[r²SCAN] indium iridium oxide (InIrO) [P1̄]: ΔEf = -1.00 eV per atom
[r²SCAN] CaC₂As₂ [P1̄]: V/N = 18.2 Å³/atom
[AFQMC on the volume (with the RPA's size correction)] α-Al2O3 [R-3c]: V0 (AFQMC) = 8.58 Å³/atom, ΔV/V (AFQMC − DFT) = 0.9 %, B0 (AFQMC) = 244 GPa [lab value: volume 8.50 Å³/atom (diffraction), bulk modulus 255 GPa]
[r2SCAN+rVV10] bismuth niobium selenide (BiNbSe₄) [P1̄]: ΔEf = -0.63 eV per atom